Simulation summary

Formula  Symmetry  System  Method  Remark  Result  measured
NiNb2O6  P21/c  -  r²SCAN+U  -  bulk modulus 169 GPa  -
tantalum metal (Ta)  No. 191  -  r2SCAN  the magnetic order is undecided  net magnetic moment 0.03 μB/atom  -
SrZnBiH  P4/nmm  (102) surface  r2SCAN  -  ionization energy 3.43 eV  -
Cs2Te2S  No. 62  -  r²SCAN+rVV10  -  energy above competing phases 15 meV/atom  -
Mg2AlSbN4  No. 31  -  r2SCAN  -  calculated band gap 2.25 eV  -
SrSiO3  Pm-3m  -  r²SCAN+rVV10  -  volume 9.7 Å³/atom  SrSiO3 (C2/c): volume = 14.87 Å³/atom (293 K, diffraction)
Mg2SnAs2Se  No. 119  -  HSE06  -  calculated least direct gap 1.21 eV  -
LaSn3SiP3S12  No. 1  -  r2SCAN  -  shear modulus 16 GPa; Young's modulus 40 GPa  -
Cs4BeSb2  R-3m  -  r²SCAN+rVV10  -  net magnetic moment 0.00 μB/atom  -
V6NiZn  Pm-3  -  r2SCAN  the magnetic order is undecided  net magnetic moment 0.00 μB/atom  -
V3RhN  No. 221  -  r2SCAN  -  largest atomic moment 0.78 μB; magnetisation 0.00 T; size of the spin polarisation at Fermi level 0.00 %; lead of parallel spins over the best other order -45 meV per magnetic atom  -
YAgOTe  No. 129  -  r2SCAN  -  density 6.92 g/cm³; energy above competing phases 36 meV/atom; cohesive energy 5.06 eV/atom  -
Y4ZnS3  Pm-3m  -  r2SCAN  -  formation energy -1.79 eV/atom  -
SiTe2O8  P2  -  HSE06  -  lattice thermal conductivity in its best direction at 300 K by the Boltzmann equation in HSE06 16.65 W/(m K)  -
Hf3NH4  R-3m  -  PBEsol  -  formation energy -0.91 eV/atom  -
RhAsS  No. 198  -  HSE06  -  calculated band gap 1.96 eV  RhAsS (phase not stated): band gap = 1.2 eV
V5WSi2  No. 115  -  r2SCAN  -  energy above competing phases 2 meV/atom; states at Fermi level 1.13 per eV per atom  -
In3Al2BiSb4  No. 160  (10-14)-oriented surface  r²SCAN+rVV10  -  surface energy 0.71 J/m2  -
MnFe2O5  No. 15  -  r²SCAN+U  -  formation energy -1.69 eV/atom  -
Ti5Sn2H8  No. 139  -  r2SCAN  -  calculated band gap 0.00 eV  -
Ge2Mo2N5  No. 194  -  r2SCAN  -  volume 11.2 Å³/atom  -
CaEuB12O8N8  No. 5  -  HSE06  -  calculated band gap 2.55 eV  -
ZnGa2SiSb4  No. 121  temperature: 600, bands: hse06, carriers: electrons, doping: 19  perturbation theory (r²SCAN)  -  electronic permittivity, as AMSET was given it 14.6  -
ordered GeSe0.5S0.5  No. 160  temperature: 600, bands: hse06, carriers: holes, doping: 19  strained cells' levels (r²SCAN, without spin-orbit coupling)  -  holes' deformation potential 4.9 eV  -
Nb2MoSiTe6  No. 62  temperature: 300  r²SCAN+rVV10  -  lattice thermal conductivity along c at 300 K by the Boltzmann equation in r2SCAN 13.29 W/(m K)  -
Sr3Zn3Sb4  No. 220  temperature: 300  r2SCAN  -  lattice thermal conductivity in its best direction at 300 K by the Boltzmann equation in r2SCAN 1.06 W/(m K); share of the heat-carrying phonons' scattering that is by four-phonon collisions at 300 K by the Boltzmann equation in r2SCAN 6.8 %; free path beyond which half of the heat is carried at 300 K by the Boltzmann equation in r2SCAN 21.4 nm; lattice thermal conductivity along a at 300 K by the Boltzmann equation in r2SCAN 1.06 W/(m K); lattice thermal conductivity along b at 300 K by the Boltzmann equation in r2SCAN 1.06 W/(m K); lattice thermal conductivity along c at 300 K by the Boltzmann equation in r2SCAN 1.06 W/(m K)  -
LiSi11B6  P-1  -  r2SCAN  -  bulk modulus 93 GPa  -
Ca2Mg(CO3)3  No. 9  temperature: 300  r2SCAN  -  lattice thermal conductivity in its best direction at 300 K by the Boltzmann equation in r2SCAN 1.71 W/(m K); mean lattice thermal conductivity with one isotope of each element at 300 K by the Boltzmann equation in r2SCAN 1.32 W/(m K); share of the heat-carrying phonons' scattering that is by four-phonon collisions at 300 K by the Boltzmann equation in r2SCAN 32.0 %; free path beyond which half of the heat is carried at 300 K by the Boltzmann equation in r2SCAN 8.9 nm; lattice thermal conductivity along a at 300 K by the Boltzmann equation in r2SCAN 1.16 W/(m K); lattice thermal conductivity along b at 300 K by the Boltzmann equation in r2SCAN 1.07 W/(m K)  -
CuPt-type In0.5Ga0.5P  -  -  r²SCAN's bands fitted to HSE06's (with spin-orbit coupling)  -  band gap of the bands used, in HSE06 with spin-orbit coupling 1.46 eV  -
BeScAlTiO6  No. 33  temperature: 300  r2SCAN  -  share of the heat-carrying phonons' scattering that is by four-phonon collisions at 300 K by the Boltzmann equation in r2SCAN 2.5 %; free path beyond which half of the heat is carried at 300 K by the Boltzmann equation in r2SCAN 57.4 nm  -
Re14RuOs  No. 156  -  r2SCAN  -  depth of absorption at 30.4 nm by TDDFT 37.3 nm; depth of absorption at 58.4 nm by TDDFT 3.9 nm; reflectance at 30.4 nm by TDDFT 0.29 %; reflectance at 58.4 nm by TDDFT 49.6 %  -
HgZnTe2  Pna21  -  r2SCAN  -  bulk modulus 44 GPa  -